r²SCAN0 gives SrZrV2O8 [P-3m1, no. 164] a cell volume per atom of 15.4 Å³/atom. In the lab, NiAl (Pm-3m) shows a volume of 11.96 Å³/atom (diffraction). DFT (r2SCAN) predicts that NiAl [Amm2, no. 38] has a cell volume per atom of 13.6 Å³/atom.